First-principles data

Ti3V3GeSi2 (P-6) / SevenNet-0 (machine-learned potential) / volume: 14.6 Å³/atom
Ga2PAs (P3m1) / r²SCAN / volume: 21.5 Å³/atom
B2 nickel monoaluminide / PW91 / volume: 12.1 Å³/atom; vs lab value: volume 11.96 Å³/atom (diffraction)
SrCr2As2 (I4/mmm) / PBEsol / volume: 19.9 Å³/atom
ordered MoSe0.25S1.75 (Cm), (001) in-plane biaxial strain of +1.5% / PBE+D3(BJ) / volume: 18.0 Å³/atom
ordered Ga0.5Al0.5 (R-3m) / PBEsol / volume: 16.7 Å³/atom
zirconium(IV) bromide (P2/c), (001) in-plane biaxial strain of +1.5% / rev-vdW-DF2 / volume: 33.2 Å³/atom
KRbCu2O3 (R-3m) / PBE / volume: 25.4 Å³/atom